First-principles data

tetragonal MnGa₂O₄ [I-4, no. 82], iron substitutional on manganese (FeMn), substitution level 1/5 | DFT-HSE06 (remark: doubtful) | calculated largest spacing between adjacent energy levels near the Fermi level: 1.616 eV
orthorhombic AgBiSF₂ [Cmcm, no. 63] | DFT-HSE06 | calculated largest spacing between adjacent energy levels near the Fermi level: 3.261 eV | calculated E_gap (HOMO-LUMO): 3.261 eV
trigonal Sc₂In₃Ga₃N₈ [P3m1, no. 156], neutral indium vacancy defect (VIn) (site 1 of 3), 48 atoms per supercell | DFT-HSE06 | calculated largest spacing between adjacent energy levels near the Fermi level: 0.439 eV | calculated E_gap (HOMO-LUMO): 0.439 eV | total magnetization of the cell: 3 μB | largest on-site spin moment: 0.673 μB
β-ZnP2 [P21/c], B substituting for P (site 4 of 4), 1 in 16 | DFT-PBEsol | calculated largest spacing between adjacent energy levels near the Fermi level: 0.645 eV | calculated E_gap (HOMO-LUMO): 0.000 eV [measured: undoped ZnP2 (beta, monoclinic, P21/c): band gap = 1.6 eV (exciton optical spectroscopy)]
AgZn2AlS4 [I-42m], Au substituting for Zn, 1 in 8 | HSE12s | calculated largest spacing between adjacent energy levels near the Fermi level: 2.233 eV | calculated E_gap (HOMO-LUMO): 0.536 eV | total magnetization of the cell: 1 μB | largest on-site spin moment: 0.288 μB
rhombohedral Fr₂HCl [R-3m, no. 166] | DFT-HSE06 | calculated largest spacing between adjacent energy levels near the Fermi level: 3.807 eV | calculated E_gap (HOMO-LUMO): 3.807 eV
orthorhombic In₃Al₃P₂As₄ [C222, no. 21], sulfur substitutional on arsenic (SAs), 25% S doping | DFT-r2SCAN | calculated largest spacing between adjacent energy levels near the Fermi level: 1.433 eV | calculated E_gap (HOMO-LUMO): 0.000 eV
trigonal Cs₂Sb₂Al₂O₇ [P-3m1, no. 164], barium substitutional on cesium (BaCs), substitution level 1/6 | DFT-HSE06 | calculated largest spacing between adjacent energy levels near the Fermi level: 4.385 eV | calculated E_gap (HOMO-LUMO): 0.000 eV
rhombohedral Zn₈S₅Se₃ [R3m, no. 160], neutral selenium vacancy defect (VSe) (site 2 of 3), 48 atoms per supercell | DFT-r2SCAN | calculated largest spacing between adjacent energy levels near the Fermi level: 1.983 eV | calculated E_gap (HOMO-LUMO): 1.983 eV
BiAlO3 [P4mm], Hg substituting for Al, 1 in 8 | DFT-HSE06 | calculated largest spacing between adjacent energy levels near the Fermi level: 2.873 eV | calculated E_gap (HOMO-LUMO): 0.000 eV
orthorhombic MgVO₃ [Cmcm, no. 63], bismuth substitutional on vanadium (Bi_V), substitution level 1/8 | DD-PBE0 (remark: doubtful) | calculated largest spacing between adjacent energy levels near the Fermi level: 3.738 eV
SeS [P212121] | r2SCAN+D3(BJ) | calculated largest spacing between adjacent energy levels near the Fermi level: 1.448 eV | calculated E_gap (HOMO-LUMO): 1.448 eV
Sc4InAlN6 [P3m1] | HISS | calculated largest spacing between adjacent energy levels near the Fermi level: 2.241 eV | calculated E_gap (HOMO-LUMO): 2.241 eV
ferroelectric LiTaO₃, cobalt substitutional on lithium (CoLi), substitution level 1/8 | HSEsol (remark: doubtful) | calculated largest spacing between adjacent energy levels near the Fermi level: 1.782 eV [measured: undoped LiTaO3 (R3c): band gap = 4.53 eV (powder, diffuse reflectance)]
tetragonal Zn₄S₂SeTe [I-4, no. 82], arsenic substitutional on selenium (AsSe), substitution level 1/5 | DFT-HSE06 | calculated largest spacing between adjacent energy levels near the Fermi level: 1.532 eV | calculated E_gap (HOMO-LUMO): 0.711 eV | total magnetization of the cell: 1 μB | largest on-site spin moment: 0.329 μB
monoclinic In₃PAs₂ [Cm, no. 8], neutral indium vacancy defect (VIn) (site 5 of 6), 36 atoms per supercell | DFT-HSE06 (remark: doubtful: the moment doesn't fit the electron count, so bands are partly filled on this k-mesh) | calculated largest spacing between adjacent energy levels near the Fermi level: 0.372 eV | calculated E_gap (HOMO-LUMO): 0.000 eV | total magnetization of the cell: 1.5 μB | largest on-site spin moment: 0.293 μB [measured: undoped In3PAs2 (alloy, F-43m): band gap = 0.7 eV (0 K, transmission edge and photoluminescence)]
CdSnGe2O7 [Imma] | optB88-vdW | calculated largest spacing between adjacent energy levels near the Fermi level: 0.783 eV | calculated E_gap (HOMO-LUMO): 0.783 eV
rhombohedral InGaAl₂S₆ [R3, no. 146], cadmium substitutional on aluminum (CdAl) (site 1 of 2), substitution level 1/6 | DFT-HSE06 | calculated largest spacing between adjacent energy levels near the Fermi level: 2.123 eV | calculated E_gap (HOMO-LUMO): 0.000 eV | total magnetization of the cell: 0.999 μB | largest on-site spin moment: 0.102 μB
Pb2CdSnTe4 [R3m], neutral Pb vacancy (site 1 of 2), 32-atom cell | DFT (LDA) | calculated largest spacing between adjacent energy levels near the Fermi level: 0.285 eV | calculated E_gap (HOMO-LUMO): 0.000 eV
orthorhombic Li₅PS₄Cl₂ [Amm2, no. 38] | DFT-HSE06 | calculated largest spacing between adjacent energy levels near the Fermi level: 3.815 eV | calculated E_gap (HOMO-LUMO): 3.815 eV
RbAgC2 [P4/mmm], Sr substituting for Rb, 1 in 8 | DFT-HSE06 | calculated largest spacing between adjacent energy levels near the Fermi level: 3.353 eV | calculated E_gap (HOMO-LUMO): 0.000 eV
monoclinic Li₂ThTl₂S₄ [C2/m, no. 12], neutral thorium vacancy defect (VTh), 36 atoms per supercell | DFT-HSE06 | calculated largest spacing between adjacent energy levels near the Fermi level: 1.540 eV | calculated E_gap (HOMO-LUMO): 1.540 eV
pyrite PtP₂ | DFT-HSE06 | calculated largest spacing between adjacent energy levels near the Fermi level: 1.683 eV | calculated E_gap (HOMO-LUMO): 1.683 eV
monoclinic HfS₃ [P2₁/m, no. 11], tellurium substitutional on hafnium (TeHf), 12.5% Te doping | GLLB-SC (remark: doubtful: the cells may differ in a second way, such as a distortion that only some of them made, so their differences needn't come from the stated change) | calculated largest spacing between adjacent energy levels near the Fermi level: 2.134 eV | calculated E_gap (HOMO-LUMO): 2.134 eV [measured: undoped HfS3 (P21/m): band gap = 1.95 eV]
monoclinic CdHg₃Zn₂Te₆ [Pm, no. 6], neutral mercury vacancy defect (VHg) (site 2 of 3), 24 atoms per supercell | DFT-HSE06 (remark: doubtful: the run may have ended in a false, metastable or unconverged electronic or spin state) | calculated largest spacing between adjacent energy levels near the Fermi level: 0.957 eV | calculated E_gap (HOMO-LUMO): 0.000 eV
orthorhombic Ba₂CdSe₃ [Pnma, no. 62], bismuth substitutional on cadmium (BiCd), substitution level 1/8 | DFT-HSE06 | calculated largest spacing between adjacent energy levels near the Fermi level: 1.795 eV | calculated E_gap (HOMO-LUMO): 0.000 eV
monoclinic In₃GaAl₄As₈ [Cm, no. 8] | DFT (LDA) | calculated largest spacing between adjacent energy levels near the Fermi level: 0.492 eV | calculated E_gap (HOMO-LUMO): 0.492 eV
Ta2VO6 [C2/m] | DFT-HSE06 | calculated largest spacing between adjacent energy levels near the Fermi level: 2.557 eV | calculated E_gap (HOMO-LUMO): 2.557 eV | largest on-site spin moment: 2.442 μB
Sc3AlN4 [Pmmn] | DFT-r2SCAN | calculated largest spacing between adjacent energy levels near the Fermi level: 0.708 eV | calculated E_gap (HOMO-LUMO): 0.708 eV
SnSiO4 [Cmmm], Ge substituting for Sn, 1 in 4 | DFT-HSE06 | calculated largest spacing between adjacent energy levels near the Fermi level: 4.474 eV | calculated E_gap (HOMO-LUMO): 4.474 eV
orthorhombic TaVO₅ [Pnma, no. 62], niobium substitutional on tantalum (Nb_Ta), substitution level 1/4 | DD-r2SCANH | calculated largest spacing between adjacent energy levels near the Fermi level: 4.065 eV | calculated E_gap (HOMO-LUMO): 4.065 eV
monoclinic WMo₃Se₂Te₆ [Cm, no. 8] | CAM-B3LYP+SOC (remark: doubtful: the k-mesh, or the interpolation on it, may be too coarse) | calculated largest spacing between adjacent energy levels near the Fermi level: 2.147 eV | calculated E_gap (HOMO-LUMO): 2.147 eV